[PET-OMAD-S+D3(BJ) (machine-learned potential)] triclinic Au4Se4BrCl3 [P1]: volume = 24.2 Å^3/atom
[r²SCAN] orthorhombic Cs2Cu2Cl2IBr [Amm2], +3% [001] uniaxial strain: volume = 32.3 Å^3/atom
[MACE-MPA-0 (machine-learned potential)] TaAl [P63/mmc]: volume = 17.0 Å^3/atom
[GGA-PBEsol] LuAuSi [P63/mmc]: volume = 19.1 Å^3/atom [experimental value: LuAuSi (P-6m2): volume 18.79 Å³/atom (diffraction)]
[GGA-PBEsol] orthorhombic Hf6CuAg5 [Cmm2]: volume = 18.4 Å^3/atom
[GGA-PBEsol] orthorhombic La3In2 [Immm], -1.2% biaxial strain parallel to (010): volume = 30.1 Å^3/atom
[optB88-vdW] orthorhombic Cu2HgSnSe2Te2 [Fmm2], -1% [010] uniaxial strain: volume = 29.0 Å^3/atom
[PET-OMat-S (machine-learned potential)] orthorhombic CdZn4Se4Te [Imm2]: volume = 25.9 Å^3/atom
[LDA] rhombohedral AgIrS2 [R-3m]: volume = 18.9 Å^3/atom
[r²SCAN] YPt2Ge2 [I4/mmm]: volume = 18.5 Å^3/atom
[GGA-PBEsol] tetragonal SrCaZn2Cl8 [I-4]: volume = 23.6 Å^3/atom
[PET-OMAD-S (machine-learned potential)] Ru [Im-3m]: volume = 13.7 Å^3/atom [experimental value: Ru (P63/mmc): volume 13.55 Å³/atom (diffraction)]